DFT results

When the (0001) surface plane of Ta<sub>2</sub>Mo<sub>5</sub> intermetallic in No. 166 (19.3 Å thick film) is calculated with HSE (remark: doubtful: it includes the strain energy of another functional's geometry), the surface energy σ is 3.24 J/m2.

We ran SevenNet-0 (machine-learned potential) on the C<sub>O</sub> defect in La<sub>9</sub>Al<sub>3</sub>O<sub>2</sub> (lanthanum aluminum oxide) in No. 164 (site fraction 1/4) and found that its substitutional energy is 5.43 eV.

We ran TM on the (101) surface plane of ScZrSe (scandium zirconium selenide) in No. 129 (10.4 Å thick film) and found that its DOS within ~0.2 eV of E<sub>F</sub> is 1.080 states/eV per atom.

We ran r2SCAN+rVV10 on the (101) surface plane of Lu<sub>2</sub>MoO<sub>6</sub> (lutetium molybdenum oxide) in No. 121 (7.7 Å thick film) and found that its surface energy σ is 0.94 J/m2.

We ran vdW-DF2 on V<sub>2</sub>OF<sub>4</sub> in No. 15 and found that its magnetic moment per atom is 0.57 μ_B/atom.

We ran r2SCAN+D3(BJ)-ATM on a neutral Mg-on-Sc antisite in MgSc2Al9 in P4/mmm (48-atom cell, from the pure elements) and found that its formation enthalpy is 2.12 eV.

When the (010) surface of PbCd2Se3 in C2/c (18.5 Å film) is calculated with HSE, the surface energy σ is 0.28 J/m2.

We ran GGA-PBEsol on Ag<sub>2</sub>In<sub>3</sub>Sn<sub>3</sub> intermetallic in No. 21 and found that its E<sub>form</sub> is 0.05 eV/atom.

When the Zn<sub>Sn</sub> defect (site 1 of 2) in Au<sub>4</sub>Ag<sub>5</sub>InSn<sub>2</sub> intermetallic in No. 156 (site fraction 1/8) is calculated with r2SCAN+SOC (remark: doubtful: it includes the strain energy of another functional's geometry), the substitutional energy is -0.78 eV.

We ran r2SCAN+rVV10 on the neutral P<sub>Zn</sub> defect in Pd<sub>5</sub>ZnP (palladium zinc phosphide) in No. 123 (supercell size: 28 atoms) and found that its DOS within ~0.4 eV of E<sub>F</sub> is 0.312 states/eV per atom.

We ran r2SCAN+rVV10 on iridium monosilicide(100) in No. 14 (8.4 Å thick film) and found that its electron work function is 5.11 eV. Experimentally, IrSi (Pnma) has a work function of 5.08 eV (photoemission in UHV).

We ran SOGGA on Li substituting for V in Ni3V2O8 in Cmce (1 in 4) (remark: doubtful: the moment doesn't fit the electron count, so bands are partly filled on this k-mesh) and found that its total magnetization of the cell is 9.798 μ_B and its highest spin moment of any atom is 1.471 μ_B.